DFT results

Formula & Space group & System & Method & Remark & Result & observed \\
\hline
AuCu$_{4}$Sn & No. 216 & point defect Si$_\text{Sn}$, 1/4 substitution & PBEsol & - & near-Fermi-level density of states (DOS, window half-width ≈ 0.4 eV) 0.354 states/eV per atom & - \\
LuSi2TaO8 & I-4m2 & neutral O vacancy (site 2 of 2), 36-atom cell & HSE06 & - & calculated largest eigenvalue gap in the neighborhood of the Fermi level 2.724 eV; calculated energy gap between occupied and unoccupied states 2.724 eV & - \\
SrHfO$_{3}$ & No. 63 & point defect Rb$_\text{Sr}$ (4-fold site), 1/8 substitution & PBEsol & - & substitution energy E$_{sub}$ 4.72 eV & - \\
BaCuAs & No. 109 & - & PBEsol & - & E$_{f}$ -0.73 eV per atom & - \\
Rb2MnCl4 & I4/mmm & O substituting for Cl (next to 1 Mn), 1 in 16 & PBEsol+DMFT & - & maximum long-time d-shell magnetic moment in the paramagnetic phase 4.860 μB; maximum instantaneous local moment of a d shell 4.873 μB & - \\
CsRbTeSe & No. 156 & point defect As$_\text{Te}$, 1/9 substitution & HSE06 & - & substitution energy E$_{sub}$ 1.57 eV & - \\
BiSbO$_{4}$ & No. 88 & - & PBEsol & - & average ε$_{∞}$ 6.076; n$_{avg}$ (long-wavelength limit, mean over directions) 2.465; extraordinary minus ordinary refractive index -0.030 & - \\
Nb$_{2}$MoGe$_{6}$ & No. 21 & (0 0 1) slab, 13.4 Å thick film & OFR2 & - & electron work function 4.09 eV & - \\
Bi$_{2}$Sb$_{2}$S$_{3}$Te$_{3}$ & - & neutral point defect V$_\text{S}$ (next to 1 Bi and 2 Sb) in a sheet, 20-site supercell, all Δμ = 0 relative to the elemental phases & SevenNet-l3i5+D3(BJ) (machine-learned potential) & - & energy of formation 1.08 eV & - \\
In$_{3}$Ga$_{2}$AlN$_{6}$ & No. 3 & point defect C$_\text{N}$ (next to 2 Ga and 2 In), 1/12 substitution & PBEsol & doubtful: it relaxed to a cell whose proportions differ from the given one's by over 8% & total magnetization of the cell 0.407 μB; maximum local spin moment 0.139 μB & - \\
Pd$_{3}$Au$_{4}$Cu & No. 12 & - & r2SCAN & - & average volume per atom 15.8 Å3/atom & - \\
HfMn$_{4}$Al & No. 216 & - & r2SCAN & - & unit-cell parameter a 6.784 Å & - \\
BaIr$_{2}$B$_{2}$ & No. 139 & (1 0 1) slab, 7.4 Å thick film & PET-OMat-S (machine-learned potential) & - & E$_{surf}$ 1.28 J/m^2 & - \\
NbIr & P21/m & (001) surface, 9.8 Å film & HSE06 & doubtful: it includes the strain energy of another functional's geometry & E$_{surf}$ 2.40 J/m^2 & - \\
CaF2-type PtAl$_{2}$ & - & (3 1 1) slab, 14.2 Å thick film & r2SCAN & - & near-Fermi-level density of states (DOS, window half-width ≈ 0.2 eV) 0.413 states/eV per atom & - \\
RbCuTe$_{3}$ & No. 15 & - & PBEsol & - & bulk modulus B$_{0}$ 27 GPa & - \\
In$_{2}$Sn$_{5}$ & No. 71 & (1 0 0) slab, 6.7 Å thick film & WC & doubtful & near-Fermi-level density of states (DOS, window half-width ≈ 0.2 eV) 0.449 states/eV per atom & - \\
IrGe & No. 62 & - & HSE03 & - & calculated bandgap energy 0.00 eV & band gap 0 eV (a metal, no gap) \\
Pd$_{4}$Cu$_{3}$As & No. 139 & neutral point defect Pd$_\text{Cu}$ (next to 1 As, 5 Cu and 8 Pd), 32-site supercell, all Δμ = 0 relative to the elemental phases & HSE06 & doubtful: it includes the strain energy of another functional's geometry & energy of formation 0.13 eV & - \\
Au2Sn3 & R-3c & (10-10) surface, 8.4 Å film & HSE06 & - & calculated bandgap energy 0.00 eV & - \\
ScZr$_{2}$Au$_{6}$ & No. 12 & (1 0 0) slab, 4.3 Å thick film & PBEsol & - & near-Fermi-level density of states (DOS, window half-width ≈ 0.2 eV) 0.789 states/eV per atom & - \\
HfMoO$_{4}$ & No. 65 & - & r2SCAN+D3(BJ)-ATM & - & electron spin polarization in an energy window around E$_{F}$ 99.98 %; maximum local spin moment 1.336 μB & - \\
InGa$_{2}$P$_{3}$ & No. 31 & neutral point defect Ga$_\text{P}$ (next to 4 Ga), 24-site supercell, all Δμ = 0 relative to the elemental phases & LDA & doubtful: it includes the strain energy of another functional's geometry & energy of formation 2.14 eV & - \\
Ir$_{2}$HgO$_{6}$ & No. 162 & neutral point defect V$_\text{Ir}$, 27-site supercell, all Δμ = 0 relative to the elemental phases & SCAN & doubtful: it includes the strain energy of another functional's geometry & energy of formation 4.11 eV & - \\